zinc-blende BP (space group F-43m) by PBE => G_VRH 162.6 GPa, VRH Young's modulus 365.4 GPa, single-crystal elastic constant C11 339.9 GPa, single-crystal elastic constant C12 73.03 GPa, single-crystal elastic constant C44 185.5 GPa; vs observed: shear modulus = 136 GPa, Young's modulus = 362 GPa (polycrystal, nanoindentation), C11 = 354 GPa (single crystal, picosecond interferometry at room temperature), C12 = 100 GPa (293 K), C44 = 160 GPa (293 K)
lead bromide PbBr2 (space group Cmce) by GW (G0W0@PBE) => calculated E_g 3.71 eV; vs observed: PbBr2 (Pnma): band gap = 4.23 eV (from exciton spectrum)
SiBr3 (space group C2/m) by rev-vdW-DF2 => calculated E_g 3.78 eV
HgMnTe2 (space group Cm) by r2SCAN => largest local magnetic moment (spin contribution) 4.297 μ_B
Co9PtNi2 intermetallic (space group P4/mmm), under biaxial strain of +4.5% in the (001) plane by PBEsol => calculated E_g 0.00 eV
Cu3SiTe (space group Pmmm) by PBEsol => DOS near E_F (about ±0.2 eV) 0.508 states/eV per atom
YScB2N4 (space group Cm) by LDA (remark: doubtful) => hole effective mass m_h* harmonically averaged over directions 1.156 m₀
η-AuSn4 (space group Ccce), under biaxial strain of +0.5% in the (001) plane by PBEsol => cell volume per atom 24.9 Å^3/atom; vs observed: unstrained AuSn4 (Aea2): volume = 24.84 Å³/atom (diffraction)
Fe2CoNi (space group P4/mmm) by PBE => net magnetization 1.98 μB/atom
Mg2Zn2S3Se (space group Amm2), under biaxial strain of +2% in the (100) plane by PBE => effective mass of electrons 0.19 m₀
niobium vanadium nitride Nb4VN5 (space group P-6m2), under biaxial strain of +1% in the (0001) plane by PBEsol => DOS near E_F (about ±0.2 eV) 0.151 states/eV per atom, elastic strain energy 4.550 meV/atom, direction-averaged in-plane stress σ_ip (positive for tension) 7.316 GPa
Mn2ReCSn (space group P4/mmm) by MACE-MPA-0 (machine-learned potential) => formation energy 0.07 eV atom⁻¹
zirconium tin selenide ZrSnSe4, 2D slab by PBEsol => work function 5.84 eV
EuSrAsI (space group R3m), +6.75% shear strain between [1-100] and [0001] by PBEsol => average nearest-neighbor distance 3.021 angstrom, shortest center-to-vertex distance in the Eu coordination polyhedron 2.930 angstrom, distance from Eu to its farthest first-shell neighbor 2.978 angstrom
tantalum tungsten carbide TaW3C2 (space group P6_3/mmc), 4 GPa by PBEsol => cell volume per atom 12.6 Å^3/atom
Al4P2AsSb (space group Pmm2), 3 GPa by PBEsol => cell volume per atom 22.2 Å^3/atom
Ge2ZrSnO6 (space group Fm-3m) by PBE => lowest zone-centre optic mode frequency (negative when imaginary) -259.9 cm^-1
defect chalcopyrite MnGa2S4, alternating spin-up and spin-down (101) planes by HSE06 => largest local magnetic moment (spin contribution) 4.392 μ_B
ZrPd4Te5Se5 (space group P3m1) by LAK => DOS near E_F (about ±0.4 eV) 0.386 states/eV per atom
Ga2AlSb3 (space group P3m1), +2% biaxial strain in the (10-10) plane by PET-MAD-S 1.6 (machine-learned potential) => lowest zone-centre optic mode frequency (negative when imaginary) 30.78 cm^-1
Ge7Si (space group Pmm2), under biaxial strain of -3% in the (100) plane by Tersoff (force field) (remark: without LO-TO splitting) => highest optical phonon frequency at Γ 452 cm^-1
zirconium tin telluride ZrSnTe4 (space group P3m1), under biaxial strain of +0.8% in the (0001) plane by PBE+D3(BJ) => DOS near E_F (about ±0.2 eV) 0.398 states/eV per atom, elastic strain energy 0.866 meV/atom, direction-averaged in-plane stress σ_ip (positive for tension) 0.608 GPa
KMgNdHg intermetallic (space group F-43m) by PBE (remark: doubtful: the cells may be in different spin or electronic states, so their differences needn't come from the stated change) => DOS near E_F (about ±0.2 eV) 4.973 states/eV per atom, mean magnitude of the group velocity on the Fermi surface 0.678 10⁵ m/s, DOS spin polarization near E_F 80.49 %, largest local magnetic moment (spin contribution) 3.565 μ_B
Y2PCl3 (space group P4/mmm), under biaxial strain of -3% in the (100) plane by PET-MAD-S 1.6 (machine-learned potential) => elastic strain energy 27.96 meV/atom, direction-averaged in-plane stress σ_ip (positive for tension) -5.938 GPa
tungsten molybdenum selenide WMoSe4, 2D slab by PBEsol => cell parameter a 3.269 angstrom, unit-cell parameter b 5.663 angstrom, average nearest-neighbor distance 2.518 angstrom, height difference Δz between the highest and lowest atoms 3.338 angstrom, shortest center-to-vertex distance in the Mo coordination polyhedron 2.517 angstrom, distance from Mo to its farthest first-shell neighbor 2.521 angstrom
Si2GeSn (space group R3m), -1.5% uniaxial deformation along [11-20] by LDA => cell volume per atom 23.2 Å^3/atom
lutetium iridium boride LuIr3B2 (space group P6/mmm) by PBE (remark: doubtful) => DOS near E_F (about ±0.2 eV) 0.323 states/eV per atom
cerium lanthanum iron silicide CeLaFe2Si2 (space group P4mm) by PBEsol => calculated E_g 0.00 eV
SnGeSi2O8 (space group P3), 4 GPa by PBEsol (remark: doubtful) => hole effective mass m_h* harmonically averaged over directions 1.599 m₀
lead zirconium titanium oxide Pb2ZrTiO6 (space group P4/mmm) by PBEsol => calculated lowest direct bandgap 1.659 eV
In3BN4 (space group Cm) by PBE => formation energy 0.04 eV atom⁻¹
TiNbCSi (space group R3m) by MACE-MPA-0 (machine-learned potential) => G_VRH 67.55 GPa, VRH Young's modulus 178.1 GPa, single-crystal elastic constant C11 281.4 GPa, single-crystal elastic constant C12 126.5 GPa, single-crystal elastic constant C13 109.2 GPa, single-crystal elastic constant C33 226.4 GPa